WC predicts that the point defect Na_Cu in 2H-copper aluminum oxide (25% Na substitution) has a calculated largest energy gap near the Fermi level of 2.044 eV and a calculated HOMO-LUMO energy gap ΔE_HL of 2.044 eV. In experiments on In0.20Ga0.80N (alloy, P63mc), the band gap is 2.4 eV (film, 298 K, n-type, corrected for Fermi energy using interpolated electron mass, resonant Raman scattering). DD-RSH-CAM gives C substituting for N (next to 2 Ga and 2 In) in InGa4N5 (Imm2) (1 in 15) a calculated largest energy gap near the Fermi level of 1.635 eV, a calculated HOMO-LUMO energy gap ΔE_HL of 1.635 eV, a M_tot per cell of 1 Bohr magnetons and a maximum spin magnetic moment on a single atom of 0.452 Bohr magnetons. DD-RSH-CAM predicts that Ba3Cr2S6 (R-3c) (remark: not the ground state) has a calculated largest energy gap near the Fermi level of 2.376 eV, a calculated HOMO-LUMO energy gap ΔE_HL of 2.376 eV and a maximum spin magnetic moment on a single atom of 3.223 Bohr magnetons. GW (G0W0 from HSE06) predicts that Cs3KS2 (P-4m2) has a calculated largest energy gap near the Fermi level of 3.465 eV and a calculated HOMO-LUMO energy gap ΔE_HL of 3.465 eV. AM05 gives AgInSiSe4 (I-4) a calculated largest energy gap near the Fermi level of 1.312 eV and a calculated HOMO-LUMO energy gap ΔE_HL of 1.312 eV. In experiments on ZnSe (F-43m), the band gap is 2.7 eV (p-type). TASK gives the point defect Cd_Zn (site 3 of 6) in zinc selenide (Cm) (1/18 substitution) a calculated largest energy gap near the Fermi level of 2.775 eV and a calculated HOMO-LUMO energy gap ΔE_HL of 2.775 eV. r²SCAN+rVV10 predicts that Cl substituting for O (next to 2 La and 3 Y) in LaY4LuO9 (Cm) (1 in 27) has a calculated largest energy gap near the Fermi level of 4.227 eV and a calculated HOMO-LUMO energy gap ΔE_HL of 0.000 eV. PBEsol+D3(BJ) predicts that the point defect Se_Sb in K2AgSb (Cmcm) (25% Se substitution) has a calculated largest energy gap near the Fermi level of 0.867 eV and a calculated HOMO-LUMO energy gap ΔE_HL of 0.000 eV. HSE12 gives AsTe2 (P2_1) (remark: doubtful) a calculated largest energy gap near the Fermi level of 0.434 eV and a calculated HOMO-LUMO energy gap ΔE_HL of 0.434 eV. BLYP predicts that the point defect As_i^0 in K2PtAs2 (C2/c) (30-atom supercell) has a calculated largest energy gap near the Fermi level of 0.262 eV and a calculated HOMO-LUMO energy gap ΔE_HL of 0.000 eV. As measured, undoped Cu2ZnGeS4 (I-4) has a band gap of 2.25 eV (single crystal, spectroscopic ellipsometry at room temperature). HSE06 predicts that Na substituting for Zn in kesterite Cu2ZnGeS4 (I-4) (1 in 4) has a calculated largest energy gap near the Fermi level of 1.978 eV and a calculated HOMO-LUMO energy gap ΔE_HL of 0.000 eV. PBEsol predicts that Sb substituting for Bi in Ca2BiAsO6 (Cmc21) (1 in 4) has a calculated largest energy gap near the Fermi level of 2.938 eV and a calculated HOMO-LUMO energy gap ΔE_HL of 2.938 eV. HSE06 predicts that Be substituting for Sb (site 2 of 3) in SbTe (P-3m1) (1 in 18) has a calculated largest energy gap near the Fermi level of 0.230 eV and a calculated HOMO-LUMO energy gap ΔE_HL of 0.000 eV. r2SCAN predicts that the point defect Cs_i^0 in Cs3H2F (P-3m1) (24-atom supercell) has a calculated largest energy gap near the Fermi level of 3.146 eV and a calculated HOMO-LUMO energy gap ΔE_HL of 0.000 eV. In the lab, Ga3AlN4 (alloy, P63mc) shows a band gap of 3.95 eV (film, 106 nm, 300 K, spectroscopic ellipsometry). HSE06 gives a neutral Ga vacancy (site 2 of 3) in Ga3AlN4 (R3m) (32-atom cell) a calculated largest energy gap near the Fermi level of 1.210 eV, a calculated HOMO-LUMO energy gap ΔE_HL of 1.210 eV, a M_tot per cell of 3 Bohr magnetons and a maximum spin magnetic moment on a single atom of 0.683 Bohr magnetons. When CaTa2O6 (phase not stated) is measured, the band gap is 4.0 eV. HISS predicts that calcium metatantalate (C2/m) has a calculated largest energy gap near the Fermi level of 6.721 eV and a calculated HOMO-LUMO energy gap ΔE_HL of 6.721 eV. PBEsol predicts that K2HgSeTe (P2_1/m) has a calculated largest energy gap near the Fermi level of 0.712 eV and a calculated HOMO-LUMO energy gap ΔE_HL of 0.712 eV. HISS+SOC gives the point defect Sc_Ga^0 in Sc2Ga2AlN5 (C2/m) (30-atom supercell) a calculated largest energy gap near the Fermi level of 3.215 eV and a calculated HOMO-LUMO energy gap ΔE_HL of 3.215 eV. PBEsol predicts that the point defect Rb_i^0 in RbTlClBr (P4/mmm) (32-atom supercell) (remark: doubtful: the moment doesn't fit the electron count, so bands are partly filled on this k-mesh) has a calculated largest energy gap near the Fermi level of 2.067 eV and a calculated HOMO-LUMO energy gap ΔE_HL of 0.000 eV. HSE06 predicts that the point defect Va_Se^0 (site 2 of 3) in W3MoS2Se6 (P-6m2) (36-atom supercell) has a calculated largest energy gap near the Fermi level of 0.830 eV and a calculated HOMO-LUMO energy gap ΔE_HL of 0.830 eV. r²SCAN+D3(BJ) gives Mg3Zn5S5Se3 (P3m1) a calculated largest energy gap near the Fermi level of 2.145 eV and a calculated HOMO-LUMO energy gap ΔE_HL of 2.145 eV. evGW0@r²SCAN gives breyite (CaSiO3) (P-1) a calculated largest energy gap near the Fermi level of 7.682 eV and a calculated HOMO-LUMO energy gap ΔE_HL of 7.682 eV. HSE06 gives the point defect Bi_S (site 3 of 3) in Y3MnAlS7 (P6_3) (1/14 substitution) (remark: not the ground state) a calculated largest energy gap near the Fermi level of 0.982 eV, a calculated HOMO-LUMO energy gap ΔE_HL of 0.982 eV, a M_tot per cell of 9 Bohr magnetons and a maximum spin magnetic moment on a single atom of 4.375 Bohr magnetons. In the lab, WMoS2Se2 (alloy, P63/mmc) shows an optical gap of 1.74 eV (nanostructure, UV-Vis absorbance). PBE0 predicts that a vanadium substitutional on W (next to 6 S) in WMoS2Se2 (P-6m2) (1/6 substitution) (remark: doubtful) has a calculated largest energy gap near the Fermi level of 0.420 eV, a M_tot per cell of 0.500 Bohr magnetons and a maximum spin magnetic moment on a single atom of 1.023 Bohr magnetons.